First-principles data

With HSE06, we obtain for SrAgP (space group P63/mmc) a volume per atom of 23.4 Å³ per atom. Experimentally, it has a volume of 23.09 Å³/atom (diffraction).